Simulation summary

- C1 N1 O3 Ta1 (P2_1, #4): rev-vdW-DF2 crystal density 4.72 g/cm³, ΔE vs. competing phases 157 meV/atom
- B2 Co3 Gd1 (P6/mmm, #191): PBEsol, Reuss's bound at 300 K PBEsol Reuss bulk modulus K_R at room temperature 213.8 GPa
- B2 C3 Th3 (P2/m, #10): r²SCAN ρ(300 K) for 8 nm × 8 nm wire from r2SCAN 48.0 micro-ohm cm
- fergusonite YNbO4: HSE06 heat of formation -3.30 eV/atom
- Ga2 In1 Ni3 (P6/mmm, #191): phonons alone in r2SCAN, at 300 K r2SCAN electron mean free path at room temperature 12.7 nm
- α-BiB3O6: r²SCAN calculated electronic band gap 4.42 eV; vs experiment: band gap = 4.55 eV (single crystal)
- Yb (Fm-3m, #225): r²SCAN crystal density 8.18 g/cm³, cohesive energy E_c 2.02 eV/atom, DOS at the Fermi level 0.754 per eV per atom; vs experiment: density = 7.01 g/cm³ (fcc, 298 K), cohesive energy = 152.1 kJ/mol, or 1.576 eV per atom (enthalpy of atomisation)
- TcSi (P213): r²SCAN V/N 13.3 Å3/atom
- Cs1 Te2 Y3 Zn4 (P-3m1, #164): r²SCAN V/N 27.6 Å3/atom
- HfGeTe3Se (P21/m): r²SCAN net magnetization 0.00 μ_B/atom
- CuPt-ordered GaAlAs2 (R3m): r²SCAN heat of formation -0.54 eV/atom
- ThTl2 (Imma): r²SCAN V/N 28.6 Å3/atom
- Li4 Mg2 N2 O1 (P-3m1, #164): r²SCAN net magnetization 0.00 μ_B/atom
- N3 Rb1 Ti2 (P-3m1, #164): r²SCAN (remark: without LO-TO splitting) top zone-centre optical mode 672 cm-1
- Li2 O1 Sb2 Sc2 (I4/mmm, #139): r2SCAN+rVV10 net magnetization 0.00 μ_B/atom
- Ba3 In2 O9 W1 (P-3m1, #164): r²SCAN crystal density 7.42 g/cm³, ΔE vs. competing phases 8 meV/atom, cohesive energy E_c 5.57 eV/atom
- Ga1 In1 S2 (C2/c, #15): r2SCAN+rVV10 net magnetization 0.00 μ_B/atom
- zinc-blende MgSe: r2SCAN+rVV10 piezoelectric d coefficient for hydrostatic loading 0.0 pC/N, highest piezoelectric charge constant in shear 9.5 pC/N, largest squared coupling factor of the thickness-shear mode 3.8 %
- C1 In7 Nb2 (R-3m, #166): PBEsol V/N 21.2 Å3/atom
- RhVO4 (Cmcm): HSE06 calculated electronic band gap 2.13 eV
- NaAlBr4 (I-42m): r2SCAN+rVV10, harmonic r2SCAN frequency of the lowest optical mode at Γ (negative values denote imaginary frequencies) 38 cm-1, max. phonon frequency at q = 0 (r2SCAN, without NAC) 399 cm-1, r2SCAN minimum phonon frequency ω_min over cell-doubling modes (< 0 if imaginary) -14 cm-1, frequency of the leading phonon instability in r²SCAN (negative, 0 if no mode is unstable) -14 cm-1, maximum phonon frequency (r2SCAN) 431 cm-1
- Al1 O4 V1 (Cmm2, #35), NSP calculation: r2SCAN+rVV10 crystal density 4.21 g/cm³, cohesive energy E_c 6.21 eV/atom
- Ag1 Ga3 Li2 (I4_1/amd, #141): r2SCAN, for the best-conducting or the mean polarisation lowest plasmon energy (best-conducting or mean polarization) 12.97 eV
- Li4ZnSi2 (R-3m): r2SCAN+rVV10 current spin polarization P (majority minus minority) 0.0 %, square root of the Fermi-surface average of v_F² 7.79 10⁵ m/s, ρλ product 39.0 10⁻¹⁶ Ω m², (ρλ)_min (best transport axis) 26.2 10⁻¹⁶ Ω m², maximum directional plasma frequency ω_p,max 3.86 eV, plasma frequency spread Δω_p (max − min) 3.38 eV